DFT results

RbIBr₄ (space group C2/c) by r2SCAN+rVV10 -> V/N 35 Å³ per atom
Rb3KAs2O5 (space group Cm) by DFT-r2SCAN -> V/N 21 Å³ per atom
Ti₄GaSe₈ (space group F4̄3m) by DFT-r2SCAN -> V/N 22 Å³ per atom
NiMn₃V₄ (space group Pmmm) by DFT-r2SCAN -> V/N 13 Å³ per atom
GaIr₂CaGe (space group P4/nmm) by DFT-r2SCAN -> V/N 18 Å³ per atom
CaGaF5 (space group C2/c) by DFT-r2SCAN -> V/N 14 Å³ per atom
GaCuIrTa (space group F4̄3m) by DFT-r2SCAN -> V/N 15 Å³ per atom
Yb2(C3H2O6)3·6H2O (space group R32) by r2SCAN+rVV10 -> V/N 10 Å³ per atom
Zn₃Sc₂La (space group P4/mmm) by DFT-r2SCAN -> V/N 21 Å³ per atom
ordered MnGa₀.₅Al₀.₅ (space group P4/mmm) by DFT-r2SCAN -> V/N 14 Å³ per atom
BiSnTaO6 (space group P-31c) by DFT-r2SCAN -> V/N 14 Å³ per atom
RuCa₂Si₂ (space group C2/m) by DFT-r2SCAN -> V/N 21 Å³ per atom
Al₂NbTi₃N₂ (space group P3m1) by DFT-r2SCAN -> V/N 13 Å³ per atom
Ga₂Ag₆Sr (space group P4/mmm) by DFT-r2SCAN -> V/N 20 Å³ per atom
PaBeBa₂S₅ (space group P2₁) by r2SCAN+rVV10 -> V/N 26 Å³ per atom
GeIr₂Se₅ (space group P2/m) by r2SCAN+rVV10 -> V/N 21 Å³ per atom
Ga₆Ag₅Ca₃ (space group Immm) by DFT-r2SCAN -> V/N 20 Å³ per atom
Ni₃P₂Se₈ (space group P3̄m1) by r2SCAN+rVV10 -> V/N 24 Å³ per atom
Ga₅Zn₇ (space group C2/m) by DFT-r2SCAN -> V/N 16 Å³ per atom
USc₃K₃S₈ (space group R3̄m) by r2SCAN+rVV10 -> V/N 25 Å³ per atom
La₂SrAs₂ (space group P4/mbm) by r2SCAN+rVV10 -> V/N 29 Å³ per atom
sodium thioarsenite (Na₃AsS₃) (space group P2₁3) by DFT-r2SCAN -> V/N 22 Å³ per atom; vs observed: volume 22.45 Å³/atom (diffraction)
SnK₂HCl₅ (space group Cmc2₁) by r2SCAN+rVV10 -> V/N 26 Å³ per atom
Rh₈YP₂ (space group C2/m) by DFT-r2SCAN -> V/N 15 Å³ per atom